First-principles data

With Stillinger-Weber (force field), we obtain for orthorhombic Cd4SSe2Te (Pmm2) (+2% uniaxial strain along [010]) an atomic volume of 28.7 Å^3/atom. Calculations on monoclinic WAs2O7 (P21/c) (+2.4% biaxial strain in the (010) plane, other dimensions held) with PBE yield an effective mass of electrons of 1.02 mₑ. With PBE, we obtain for tetragonal Hf3GeO8 (P-4m2) a calculated minimum vertical band gap of 1.227 eV. With PBE, we obtain for hexagonal LaPt2B (P6222) (+4.5% biaxial strain in the (0001) plane, other dimensions held) a ⟨d_NN⟩ of 2.417 Å, a minimum first-shell coordination distance d_min of La of 3.169 Å and a longest La bond length in the first coordination shell of 3.409 Å. With PBE, we obtain for Mg2CdHgTe4 (Cm) (+2% biaxial strain in the (010) plane, other dimensions held) an effective mass of electrons of 0.09 mₑ. With HSE06@PBE, we obtain for tetragonal BaSr2Sn3O9 (P4/mmm) (+0.8% uniaxial strain along [110]) a calculated band-gap energy of 2.82 eV. With GFN1-xTB (tight binding), we obtain for 8H-SiC (P63mc) (-1.5% biaxial strain in the (10-10) plane) an atomic volume of 11.0 Å^3/atom. In experiments on unstrained SiC (8-layer polytype, P63mc), the volume is 10.34 Å³/atom (diffraction). Calculations on TaHf2C2Si (P3m1) with PET-OMat-S (machine-learned potential) yield a bulk modulus B of 200 GPa. Calculations on rhombohedral Cd3Hg2Te5 (R3m) (at 1.5 GPa) with PET-OMat-S (machine-learned potential) yield an atomic volume of 35.2 Å^3/atom. With PBEsol, we obtain for hexagonal MgBr2 (P63/mmc) an atomic volume of 31.0 Å^3/atom. With PBEsol, we obtain for rhombohedral Co4GeSi3 (R3) (+2% biaxial strain in the (0001) plane) a calculated band-gap energy of 0.00 eV. Calculations on orthorhombic GeSi5 (Pmma) with PBE (remark: doubtful) yield an effective mass of electrons of 0.27 mₑ.